We ran r²SCAN on MnSe<sub>5</sub>Sn<sub>4</sub> in I4 and found that its calculated band gap is 0.66 eV. When Cd2ZnS3 in Imm2 is calculated with HSE, the calculated band gap is 2.37 eV. We ran TASK on Cu<sub>2</sub>O<sub>2</sub>Sr in I4<sub>1</sub>/amd and found that its calculated band gap is 2.37 eV. When Cu2O2Sr (I41/amd) is measured, the band gap is 3.3 eV. When Lu<sub>4</sub>O<sub>9</sub>Sr<sub>3</sub> in R32 is calculated with HSE, the calculated band gap is 4.71 eV. We ran r2SCAN+rVV10 on Sb2O(SO4)2 in P41212 and found that its calculated band gap is 4.76 eV. We ran G0W0 with spin-orbit coupling on chalcopyrite As<sub>2</sub>MgSn in I-42d and found that its calculated band gap is 1.42 eV. We ran r²SCAN on Ca<sub>23</sub>Ge<sub>4</sub>O<sub>32</sub>Te in Amm2 and found that its calculated band gap is 1.72 eV. We ran HSE on Ba<sub>2</sub>F<sub>2</sub>Fe<sub>2</sub>OS<sub>2</sub> in I4/mmm and found that its calculated band gap is 3.18 eV. When Cl<sub>3</sub>In in Cmcm is calculated with DD-RSH-CAM with spin-orbit coupling, the calculated band gap is 4.99 eV. When CdCu<sub>2</sub>GeS<sub>4</sub> in Pc is calculated with DD-r2SCANH with spin-orbit coupling, the calculated band gap is 1.63 eV. When CdCu2GeS4 (orthorhombic wurtzite-like, Pmn21) is measured, the band gap is 2.05 eV (quoted from earlier experiment). We ran HSE on Al<sub>7</sub>BN<sub>8</sub> in Cm and found that its calculated band gap is 5.08 eV. We ran r2SCAN+rVV10 on Cl<sub>3</sub>MgTl in Pnma and found that its calculated band gap is 4.67 eV. We ran HSE on BaLa2MgO5 in Immm and found that its calculated band gap is 4.00 eV. We ran HSE on AgCuSnTe<sub>4</sub>Zn in I-4 and found that its calculated band gap is 0.62 eV. We ran G0W0 with spin-orbit coupling on BF<sub>7</sub>Sn<sub>2</sub> in P2<sub>1</sub>/c and found that its calculated band gap is 7.40 eV. We ran HSE on LiO<sub>4</sub>SiY in Pnma and found that its calculated band gap is 6.63 eV. When stannite Cu<sub>2</sub>GeSe<sub>4</sub>Zn is calculated with r²SCAN, the calculated band gap is 0.09 eV. Experimentally, Cu2GeSe4Zn (tetragonal) has a band gap of 1.63 eV. We ran an optimally tuned hybrid with spin-orbit coupling on GaP<sub>3</sub>Sr<sub>3</sub> in Cmce and found that its calculated band gap is 1.60 eV. We ran r2SCAN+U on ScMo2O6 in P21 and found that its calculated band gap is 0.92 eV. We ran evGW0 on Ag<sub>24</sub>F<sub>8</sub>S<sub>7</sub>Te in R3 and found that its calculated band gap is 1.01 eV. We ran HSE on AlCdSbTe in Pmn2<sub>1</sub> and found that its calculated band gap is 1.73 eV. When Hf3Te2 in I4/mmm is calculated with HSE, the calculated band gap is 0.00 eV. When CsTe<sub>3</sub>YZn in Cmcm is calculated with HSE06+D3, the calculated band gap is 1.98 eV. When Ba<sub>2</sub>SnTe<sub>3</sub> in C2/c (spin-restricted) is calculated with HSEsol, the calculated band gap is 2.12 eV.